Relaxed structures from a DFT study of interstitial F in GeO2 (P42/mnm)

They can include metastable forms and reference structures, such as a clean host or a free molecule. Learned potentials proposed many of the starting structures, and made any amorphous part.

A periodic cell (FGe32O64, charge +3), relaxed in HSE06 with forces of up to 0.20 eV/Å left:
97
Lattice="0 8.8233 -5.7402 8.8233 0 -5.7402 -8.8233 0 -5.7402" pbc="T T T"
O 0.865 7.969 -15.812
O -1.326 7.452 -14.355
Ge 0.03 8.813 -14.362
O 1.072 3.647 -13.003
Ge 2.292 6.667 -12.957
O -0.806 5.241 -12.926
Ge -2.193 6.629 -12.912
O -3.527 7.939 -12.912
O 5.281 7.939 -12.924
O 0.906 7.969 -12.931
O -0.197 2.978 -11.482
O -1.55 3.059 -11.48
Ge 0.135 4.781 -11.48
O -3.01 5.738 -11.481
O 1.481 5.849 -11.481
O -1.284 7.43 -11.481
O -5.738 7.456 -11.481
O 3.111 7.479 -11.481
Ge -4.349 8.773 -11.481
Ge 0.044 8.813 -11.481
Ge 4.41 8.8 -11.481
O -0.844 0.847 -10.082
O -5.23 5.253 -10.051
Ge -6.593 6.585 -10.064
Ge -2.304 2.097 -9.981
Ge 2.414 2.179 -9.968
O -3.538 3.516 -10.048
O 5.286 3.53 -10.043
O 1.07 3.647 -9.96
O -0.806 5.242 -10.035
O 3.583 5.25 -10.042
Ge -2.193 6.629 -10.05
Ge 6.607 6.582 -10.028
Ge 2.292 6.667 -10.005
O -3.527 7.939 -10.049
O 5.282 7.939 -10.037
O 0.906 7.969 -10.03
O 1.395 1.365 -8.654
O -5.699 3.065 -8.65
O -5.73 7.463 -8.651
O -3.054 1.297 -8.559
O -1.323 3.019 -8.645
O 3.125 3.065 -8.572
Ge -4.359 4.418 -8.618
Ge 4.464 4.418 -8.603
O -3.019 5.733 -8.63
O 5.805 5.733 -8.591
O -7.448 5.755 -8.607
O 1.376 5.754 -8.614
O -1.327 7.452 -8.607
O 3.093 7.463 -8.57
Ge -4.386 8.774 -8.607
Ge 0.03 8.813 -8.6
Ge 4.437 8.773 -8.614
Ge -0.014 4.408 -8.549
Ge -6.409 2.179 -7.254
O -5.222 0.813 -7.164
O -0.811 0.842 -7.185
O 3.579 0.833 -7.195
Ge 6.519 2.097 -7.24
Ge -2.163 2.188 -7.158
Ge 2.228 2.185 -7.16
O -3.537 3.53 -7.178
O 0.872 3.536 -7.171
O 5.285 3.516 -7.173
O -5.241 5.25 -7.18
O -0.85 5.248 -7.16
O 3.594 5.253 -7.171
Ge -2.216 6.583 -7.194
Ge 2.23 6.584 -7.157
O 0.865 7.969 -7.15
F -7.358 1.283 -5.741
O -3.023 1.321 -5.741
O 1.379 1.332 -5.741
O 5.74 1.293 -5.74
O -5.74 3.004 -5.741
O -1.321 3.045 -5.741
O 3.079 3.043 -5.741
Ge -4.354 4.415 -5.741
Ge 0.028 4.385 -5.741
Ge 4.43 4.394 -5.741
O -3.049 5.74 -5.741
O 1.365 5.742 -5.741
O -1.389 7.408 -5.741
Ge -0.118 8.666 -5.741
O -5.222 0.813 -4.317
O -0.811 0.842 -4.296
O 3.579 0.833 -4.286
Ge -2.163 2.189 -4.324
Ge 2.227 2.185 -4.321
O 0.872 3.536 -4.31
O -0.85 5.248 -4.322
O -3.054 1.297 -2.922
Ge -0.014 4.409 -2.933
O 1.396 1.365 -2.828
O -1.323 3.019 -2.836
O -0.843 0.848 -1.399

A periodic cell (FGe32O64, charge +3), relaxed in DD-RSH-CAM with forces of up to 0.20 eV/Å left:
97
Lattice="0 8.8233 -5.7402 8.8233 0 -5.7402 -8.8233 0 -5.7402" pbc="T T T"
O 0.862 7.97 -15.816
O -1.339 7.454 -14.36
Ge 0.031 8.807 -14.365
O 1.098 3.644 -13.055
O -0.816 5.264 -12.956
Ge 2.287 6.655 -12.958
Ge -2.208 6.641 -12.919
O -3.531 7.948 -12.914
O 5.277 7.938 -12.922
O 0.9 7.964 -12.931
O -1.545 3.024 -11.486
O -0.18 3.076 -11.486
Ge 0.049 4.856 -11.479
O -3 5.742 -11.48
O 1.46 5.83 -11.479
O -5.735 7.45 -11.481
O -1.287 7.422 -11.48
O 3.105 7.462 -11.482
Ge -4.349 8.772 -11.482
Ge 0.047 8.814 -11.48
Ge 4.41 8.799 -11.481
O -0.836 0.842 -10.08
O -5.225 5.246 -10.054
Ge -6.588 6.582 -10.066
Ge -2.285 2.105 -9.991
Ge 2.425 2.162 -9.966
O -3.537 3.522 -10.046
O 5.285 3.534 -10.044
O 3.579 5.238 -10.04
O -0.817 5.266 -10.003
Ge -2.21 6.643 -10.041
Ge 6.6 6.584 -10.031
Ge 2.289 6.658 -10.003
O -3.532 7.948 -10.046
O 5.277 7.939 -10.041
O 0.9 7.963 -10.03
O 1.095 3.652 -9.905
O -3.046 1.306 -8.572
O 1.406 1.36 -8.65
O -5.693 3.048 -8.649
O -1.318 3.022 -8.639
O 3.13 3.049 -8.571
Ge -4.362 4.412 -8.621
Ge 4.463 4.411 -8.6
O -3.028 5.741 -8.625
O 5.798 5.74 -8.596
O -7.443 5.756 -8.617
O 1.38 5.756 -8.606
O -5.73 7.457 -8.646
O -1.339 7.455 -8.601
O 3.095 7.457 -8.575
Ge -4.385 8.775 -8.6
Ge 0.03 8.808 -8.597
Ge 4.44 8.775 -8.621
Ge -0.017 4.415 -8.528
Ge -6.399 2.162 -7.255
O -5.214 0.803 -7.166
O -0.807 0.833 -7.186
O 3.578 0.821 -7.191
Ge 6.537 2.104 -7.232
Ge -2.162 2.187 -7.16
Ge 2.231 2.182 -7.159
O -3.537 3.536 -7.178
O 0.872 3.542 -7.162
O 5.285 3.52 -7.175
O -5.244 5.238 -7.179
O -0.851 5.248 -7.152
O 3.598 5.245 -7.169
Ge -2.223 6.584 -7.191
Ge 2.236 6.583 -7.157
O 0.862 7.97 -7.147
F -7.359 1.307 -5.739
O -3.018 1.321 -5.742
O 1.382 1.334 -5.74
O 5.743 1.292 -5.741
O -5.744 2.991 -5.741
O -1.322 3.037 -5.742
O 3.079 3.031 -5.74
Ge -4.355 4.415 -5.741
Ge 0.029 4.385 -5.739
Ge 4.436 4.386 -5.741
O -3.053 5.744 -5.74
O 1.37 5.748 -5.742
O -1.394 7.405 -5.74
Ge -0.125 8.659 -5.741
O -5.214 0.805 -4.317
O -0.808 0.832 -4.295
O 3.576 0.822 -4.29
Ge -2.161 2.186 -4.322
Ge 2.23 2.183 -4.321
O 0.872 3.542 -4.316
O -0.851 5.246 -4.326
O -3.047 1.304 -2.912
Ge -0.015 4.411 -2.948
O 1.408 1.356 -2.83
O -1.32 3.02 -2.845
O -0.835 0.842 -1.401
